orthorhombic VTiO$_4$ (space group P2$_1$2$_1$2$_1$) / HSE12s / net spin moment: 0.17 μB per atom
rhombohedral CdBeMg$_2$S$_4$ (space group R3m), neutral vacant Be site (site 1 of 2), vs. pure elements, 64 atoms/cell / PET-OMat-S (machine-learned potential) / formation enthalpy: 3.38 eV
InGa6AlSb8 (space group P1), neutral In-on-Ga antisite (site 6 of 6), 32-atom cell / r2SCAN / calculated widest gap in the density of states around E$_F$: 0.431 eV / calculated highest occupied to lowest unoccupied eigenvalue gap: 0.431 eV
(100)-oriented tetragonal Pt$_3$YAs surface (space group I4mm), 4.0-Å-thick slab / r2SCAN (remark: doubtful) / electronic density of states near the Fermi level (within about 0.2 eV): 0.579 states/eV per atom
monoclinic Nb$_2$Mg$_3$O$_8$ (space group C2/m), O-site F (next to 1 Nb), 1/16 substitution / DSH (remark: doubtful) / calculated widest gap in the density of states around E$_F$: 4.049 eV
tetragonal AgPdRb$_2$F$_6$ (space group I4/mmm), neutral Ag self-interstitial, 30 atoms per supercell / PBEsol / maximum host-atom displacement: 1.340 Å
Ag3NO3Se (space group R3c), Ge substituting for Se, 1 in 4 / LDA / net spin magnetisation per cell: 0.000 μB / largest local spin magnetic moment μ$_{spin}$: 0.000 μB
Zn4TeSSe2 (space group Pm, #6) / PET-OMat-S (machine-learned potential) / B$_0$: 53 GPa
orthorhombic distrontium cuprate (Sr$_2$CuO$_3$) (space group Immm), Cu-site Hf, 1/5 substitution / HSE06 / electronic density of states near the Fermi level (within about 0.4 eV): 0.201 states/eV per atom
rhombohedral Ba$_4$SSe$_3$ (space group R$\bar{3}$m), neutral Se-on-S antisite, 32 atoms per supercell / DD-PBE0 / calculated widest gap in the density of states around E$_F$: 3.304 eV / calculated highest occupied to lowest unoccupied eigenvalue gap: 3.304 eV
(010)-oriented orthorhombic Ga$_3$NAsSb surface (space group Imm2), 9.8-Å-thick slab / LDA (remark: doubtful: it includes the strain energy of another functional's geometry) / surface energy per unit area: 0.43 J/m²
orthorhombic Eu$_2$OI$_2$ (space group Ibam), O-site P, 1/6 substitution / r2SCANh / calculated widest gap in the density of states around E$_F$: 0.648 eV / calculated highest occupied to lowest unoccupied eigenvalue gap: 0.174 eV / net spin magnetisation per cell: 83 μB / largest local spin magnetic moment μ$_{spin}$: 6.784 μB
tetragonal Pd$_5$La$_2$P$_2$ (space group P4/mmm), P-site Se, 1/8 substitution / r2SCAN+SOC / electronic density of states near the Fermi level (within about 0.4 eV): 0.306 states/eV per atom
FeCu2Al4 (space group I4/mmm), Ga substituting for Al, 1 in 20 / r2SCAN+rVV10 / electronic density of states near the Fermi level (within about 0.4 eV): 0.453 states/eV per atom
tetragonal AlNi$_2$Mo (space group P4/mmm) / PBEsol / wavenumber of the lowest-lying optical phonon at the Brillouin zone centre (negative if imaginary): 165.3 cm⁻¹
orthorhombic SnZrSe$_4$ (space group Imm2), freestanding sheet, layer number N = 1 / vdW-DF2 (remark: doubtful) / VBM depth below vacuum: 6.01 eV
BaYPt2P2 (space group P-3m1), (11-20) surface, 8.2 Å film / r2SCAN+D3(BJ)-ATM+SOC / work function φ: 3.61 eV
triclinic NiBa$_2$Te$_4$O$_{10}$Cl$_2$ (space group P$\bar{1}$), neutral vacant Cl site, 38 atoms per supercell / HSE06 / calculated widest gap in the density of states around E$_F$: 1.951 eV / calculated highest occupied to lowest unoccupied eigenvalue gap: 1.951 eV / net spin magnetisation per cell: 3 μB / largest local spin magnetic moment μ$_{spin}$: 1.721 μB
rhombohedral CaGe$_2$As$_2$ (space group R$\bar{3}$m), freestanding sheet, 3 ML / HSEsol (remark: doubtful: the gap is so narrow that the bands may be crossed or inverted) / calculated electronic band gap: 0.10 eV
(100)-oriented orthorhombic Al$_3$PtTi$_2$ surface (space group Cmmm), 9.5-Å-thick slab / r2SCAN+SOC / electronic density of states near the Fermi level (within about 0.2 eV): 0.602 states/eV per atom
hexagonal niobium diselenide (NbSe$_2$) (space group P6$_3$/mmc), Se-site Sb (site 2 of 2), 1/32 substitution / r2SCAN+D3(BJ) / electronic density of states near the Fermi level (within about 0.4 eV): 0.616 states/eV per atom
monoclinic Al$_8$MoW$_2$ (space group C2/m), Al-site Cd (next to 7 Al and 5 W), 1/24 substitution / r2SCAN / lattice parameter along the a axis: 9.183 Å / unit-cell edge length b: 3.682 Å / c: 10.00 Å / ⟨d⟩ from the doped site to its 12 NNs: 2.846 Å / ΔV$_{atom}$/V$_{atom}$: 1.074 %
monoclinic AlGa$_6$P$_3$As$_4$ (space group Cm), neutral vacant P site (site 1 of 3), 42 atoms per supercell / r2SCAN / average outward displacement of the defect's nearest neighbors: -0.160 Å / maximum host-atom displacement: 0.609 Å
orthorhombic Sn$_3$SiGe$_4$ (space group Amm2), neutral vacant Sn site (next to 2 Ge, 1 Si and 1 Sn), vs. pure elements, 32 atoms/cell / LDA (remark: doubtful: it includes the strain energy of another functional's geometry) / formation enthalpy: 2.48 eV
orthorhombic SnSc$_8$Ge$_3$N$_2$ (space group Amm2) / HSE06 (remark: doubtful: it includes the strain energy of another functional's geometry) / Sc$_4$Sn$_2$N–Sc$_4$Ge$_2$N mixing energy (I4/mmm endmembers as reference): 12.31 meV atom⁻¹
Sc2InSe (space group R-3m), Ge substituting for In, 1 in 7 / HSE06 / substitution energy E$_{sub}$: -0.61 eV
gamma-pentaniobium trisilicide, Nb-site Sc (8-fold site), 1/20 substitution / PBEsol / substitution energy E$_{sub}$: 0.33 eV
cubic potassium hexafluorogermanate / SevenNet-l3i5 (machine-learned potential) / cell volume per atom: 16.3 Å^3/atom; vs measured: K2GeF6 (P-3m1): volume = 14.13 Å³/atom (diffraction)
GaAlN2 (space group P4/nmm), neutral H interstitial, 32-atom cell, from the pure elements / PBEsol+D3(BJ) (remark: doubtful: it includes the strain energy of another functional's geometry) / formation enthalpy: 2.95 eV
(001)-oriented orthorhombic Sn$_2$Pb$_3$Se$_5$ surface (space group Immm), 10.7-Å-thick slab / HSE06 / electron affinity χ: 4.61 eV
hexagonal uranium diboride (UB$_2$) (space group P6/mmm), neutral C in an interstitial position, 36 atoms per supercell / HSE06 / electronic density of states near the Fermi level (within about 0.4 eV): 0.580 states/eV per atom
tetragonal Y$_3$Mg$_4$Sr (space group P4/mmm) / optB88-vdW / electronic density of states near the Fermi level (within about 0.4 eV): 1.032 states/eV per atom